{"compound": "EuZn2Sb2", "space_group": "P-3m1", "system": "at 6 GPa", "method": "DFT (PBE)", "remark": "doubtful", "density of states within about 0.2 eV of the Fermi level [states/eV per atom]": 0.383, "spin polarisation near the Fermi level [%]": 77.07}
{"compound": "rhombohedral RuNiGe₄", "space_group": "R3̄m", "method": "DFT (LDA)", "density of states within about 0.2 eV of the Fermi level [states/eV per atom]": 0.496}
{"compound": "cubic Zn₃Sb₂", "space_group": "Pn3̄m", "method": "DFT (LDA)", "remark": "doubtful", "density of states within about 0.2 eV of the Fermi level [states/eV per atom]": 0.214}
{"compound": "tetragonal V₂WC₃", "space_group": "I4/mmm", "method": "AM05", "density of states within about 0.2 eV of the Fermi level [states/eV per atom]": 0.520}
{"compound": "tetragonal Sr₂NbTiO₆", "space_group": "P4/mmm", "method": "DFT (r2SCAN)", "density of states within about 0.2 eV of the Fermi level [states/eV per atom]": 0.204}
{"compound": "TaWS₃Se", "system": "nanosheet, uniaxially strained in-plane by +1%, normal to a shortest lattice vector", "method": "RPBE", "density of states within about 0.2 eV of the Fermi level [states/eV per atom]": 0.475}
{"compound": "MnP-type NiSi", "system": "+4.5% shear deformation between [010] and [100]", "method": "DFT (LDA)", "density of states within about 0.2 eV of the Fermi level [states/eV per atom]": 0.256, "energy relative to the unstrained cell [meV/atom]": 10.75, "shear stress [GPa]": 6.600}
{"compound": "orthorhombic ZrTi₂PdSi₄", "space_group": "Pmmm", "method": "DFT (LDA)", "density of states within about 0.2 eV of the Fermi level [states/eV per atom]": 0.628}
{"compound": "Mn3CuZn4", "space_group": "Cmmm", "method": "LAK", "density of states within about 0.2 eV of the Fermi level [states/eV per atom]": 0.530, "spin polarisation near the Fermi level [%]": -39.40, "largest spin moment on one atom [μB]": 3.638}
{"compound": "rhombohedral NiCoO₂", "space_group": "R3̄m", "system": "at the lattice parameters of PtCoO₂", "method": "vdW-DF", "remark": "doubtful", "density of states within about 0.2 eV of the Fermi level [states/eV per atom]": 0.743, "spin polarisation near the Fermi level [%]": -46.74}
{"compound": "monoclinic ordered Ti₀.₅Zr₀.₅Te₂", "space_group": "P2/m", "system": "+2.4% axial strain in the [010] direction", "method": "DFT (r2SCAN)", "density of states within about 0.2 eV of the Fermi level [states/eV per atom]": 0.310}
{"compound": "trigonal TaWN₂", "space_group": "P3m1", "system": "biaxially strained by +1% in the (112̄0) plane", "method": "DFT (PBE)", "density of states within about 0.2 eV of the Fermi level [states/eV per atom]": 0.797, "mean Fermi velocity [10⁵ m/s]": 2.618, "energy relative to the unstrained cell [meV/atom]": 2.902, "mean in-plane stress, positive in tension [GPa]": 3.567}
{"compound": "infinite-layer SrCuO₂", "space_group": "P4/mmm", "method": "DFT (PBEsol)", "density of states within about 0.2 eV of the Fermi level [states/eV per atom]": 0.179, "mean Fermi velocity [10⁵ m/s]": 6.728, "shear modulus (Hill average) [GPa]": 69.99, "Young's modulus (Hill average) [GPa]": 176.4, "elastic constant C11 [GPa]": 264.0, "elastic constant C12 [GPa]": 131.5}
{"compound": "HfRu2NiSi4", "space_group": "Pm", "system": "+1% uniaxial strain along [001]", "method": "rSCAN", "density of states within about 0.2 eV of the Fermi level [states/eV per atom]": 0.303}
{"compound": "MnZn", "space_group": "Pm-3m", "method": "DFT (r2SCAN)", "density of states within about 0.2 eV of the Fermi level [states/eV per atom]": 0.473, "spin polarisation near the Fermi level [%]": -41.28, "largest spin moment on one atom [μB]": 3.876, "experiment": "Mn0.50Zn0.50 (alloy, β1, CsCl type, Pm-3m): ordered moment 3.4 μB (for Mn, canted, total Mn moment, neutron diffraction)"}
{"compound": "rhombohedral CuIn", "space_group": "R3̄m", "method": "DFT (PBEsol)", "density of states within about 0.2 eV of the Fermi level [states/eV per atom]": 0.368, "mean Fermi velocity [10⁵ m/s]": 11.83}
{"compound": "rhombohedral CoPd", "space_group": "R3̄m", "method": "DFT (PBE)", "density of states within about 0.2 eV of the Fermi level [states/eV per atom]": 1.162, "mean Fermi velocity [10⁵ m/s]": 3.388, "spin polarisation near the Fermi level [%]": -75.74, "largest spin moment on one atom [μB]": 1.919, "experiment": "CoPd (alloy, Fm-3m): ordered moment 2 μB (for Co, neutron diffuse scattering)"}
{"compound": "rhombohedral SiC", "space_group": "R3m", "method": "DFT (r2SCAN)", "density of states within about 0.2 eV of the Fermi level [states/eV per atom]": 0.145}
{"compound": "Nb4AsP3", "space_group": "C2", "system": "+2.4% uniaxial strain along [010]", "method": "DFT (PBE)", "remark": "doubtful", "density of states within about 0.2 eV of the Fermi level [states/eV per atom]": 0.151}
{"compound": "tetragonal IrPtNiAl₃", "space_group": "P4mm", "method": "DFT (PBEsol)", "remark": "doubtful: the average over energy may be far from the value at the Fermi level itself, and can even change the other way", "density of states within about 0.2 eV of the Fermi level [states/eV per atom]": 0.314}
{"compound": "rhombohedral LaBiTi₂O₆", "space_group": "R32", "system": "pressure: 7.5 GPa", "method": "DFT (PBEsol)", "density of states within about 0.2 eV of the Fermi level [states/eV per atom]": 0.369}
{"compound": "tetragonal Cu₂FeSnS₄", "space_group": "I4̄2m", "system": "+1.5% axial strain in the [110] direction", "method": "DFT (PBE)", "density of states within about 0.2 eV of the Fermi level [states/eV per atom]": 0.327, "spin polarisation near the Fermi level [%]": -62.20, "largest spin moment on one atom [μB]": 3.052, "energy relative to the unstrained cell [meV/atom]": 0.994, "uniaxial stress, positive in tension [GPa]": 1.159}
{"compound": "CsCl-type MgLi", "method": "DFT (LDA)", "density of states within about 0.2 eV of the Fermi level [states/eV per atom]": 0.404, "mean Fermi velocity [10⁵ m/s]": 8.940}
{"compound": "monoclinic ordered PbGe₀.₂₅Sn₀.₇₅", "space_group": "P2", "system": "-2% axial strain in the [001] direction", "method": "DFT (PBEsol)", "density of states within about 0.2 eV of the Fermi level [states/eV per atom]": 0.172, "energy relative to the unstrained cell [meV/atom]": 1.516, "uniaxial stress, positive in tension [GPa]": -0.596}